Simulation summary

At the PBEsol+D3(BJ)+SOC level, orthorhombic iridium monoboride (Cmcm) ((010) biaxial strain, ε_∥ = +3%, ε_⊥ = 0) shows a density of states within about 0.2 eV of the Fermi energy of 0.117 states/eV per atom, an elastic strain energy of 36.30 meV atom⁻¹ and an average in-plane stress (tensile positive) of 17.04 GPa.
According to r²SCAN+SOC, tetragonal Mg3Cu4Al (I4/mmm) has an E_f of -0.1 eV/atom.
At the PET-OMat-S (machine-learned potential) level, HfMn2Zn3 (P4/mmm) (remark: not the ground state) shows a min. optical phonon freq. at Γ (imag. as negative) of 94.22 1/cm.
At the rVV10 level, monoclinic ZrPtSSe3 (Pm) shows a volume per atom of 23 Å³ per atom.
According to GGA-PBEsol, rhombohedral PdNi5Te6Se2 (R3m) (+1% isotropic strain within the (0001) plane) has a volume per atom of 21 Å³ per atom.
According to RPA@PBEsol, cubic TiNbMn4 (F-43m) (remark: doubtful: it includes the strain energy of another functional's geometry) has an E_f of -0.2 eV/atom.
At the LAK level, stillwellite-type calcium borophosphate shows an average electron effective mass of 0.51 m_e.
At the r²SCANh level, Zn2Sc2S2Se3 (P-3m1) shows a calculated minimum vertical band gap of 1.546 eV.
At the PET-OMat-S (machine-learned potential) level, orthorhombic CaPtAl2 (Cmcm) shows a volume per atom of 20 Å³ per atom.
At the r²SCAN level, Fe2AlB2 MAB phase (parallel spin configuration) shows a magnetic moment per atom of 0.6 μB per atom. Experimentally, Fe2AlB2 (orthorhombic Fe2AlB2 type, Cmmm) has a saturation moment per atom of 0.5 μB (powder, SQUID magnetometry).
According to r²SCAN, orthorhombic Ca4MgZn3Ge4 (Imm2) (using the Ba4MgZn3Ge4 cell parameters) has a density of states within about 0.4 eV of the Fermi energy of 0.256 states/eV per atom.
According to PET-OMat-S (machine-learned potential), monoclinic Ir2SnPb7 (Cm) (+1.5% isotropic strain within the (001) plane) has an elastic strain energy of 3.251 meV atom⁻¹ and an average in-plane stress (tensile positive) of 1.230 GPa.
At the HSE level, orthorhombic aluminium tetraoxycarbide (Cmc2_1) (+1% isotropic strain within the (001) plane) shows an average electron effective mass of 0.39 m_e.
According to RPA@r²SCAN, monoclinic RuGe (C2/m) (remark: doubtful: it includes the strain energy of another functional's geometry) has an E_f of -0.1 eV/atom.
According to SevenNet-l3i5 (machine-learned potential), Hf2Zr6ON (P4/mmm) (P4/mmm order with 33% unlike pairs) has a volume per atom of 19 Å³ per atom.
According to r²SCAN, LaPtGa2 (Cmcm) has an E_f of -1.0 eV/atom.
According to r²SCAN, orthorhombic TiWMoCo (Imm2) (uniaxial [010] strain of +1%) has a density of states within about 0.2 eV of the Fermi energy of 0.717 states/eV per atom, an average Fermi velocity of 4.170 10⁵ m/s, a spin polarisation near the Fermi level of 22.58 % and a maximum local spin moment of 1.519 μB.
At the GGA-PBEsol level, cubic RuBiO3 (Pm-3m) shows a density of states within about 0.4 eV of the Fermi energy of 0.823 states/eV per atom.
According to SevenNet-l3i5 (machine-learned potential), orthorhombic Hf2TiVO8 (Pmm2) (pressurized to 4.5 GPa) has a volume per atom of 13 Å³ per atom.
At the AM05 level, trigonal Y2ZrN3 (P-3m1) (remark: doubtful: it includes the strain energy of another functional's geometry) shows an E_f of -2.0 eV/atom.
According to rVV10, orthorhombic SrSnS2 (Amm2) has a volume per atom of 26 Å³ per atom.
At the r²SCAN+D3(BJ) level, rhombohedral PtIn2GeO6 (R3) (uniaxial [0001] strain of +3.6%) shows a volume per atom of 12 Å³ per atom.
At the DFT-LDA level, triclinic C10H6Cl2N2O4 (P-1) (-2% isotropic strain within the (001) plane) shows a calculated band-gap energy of 1.2 eV.
According to r²SCAN, rhombohedral MgCdZn2S4 (R3m) (-1.5% isotropic strain within the (0001) plane) has a volume per atom of 21 Å³ per atom.